[HSE06] delafossite ScAgO2 (space group R-3m): calculated band gap = 3.54 eV; vs expt.: optical gap 3.8 eV (powder, diffuse reflectance)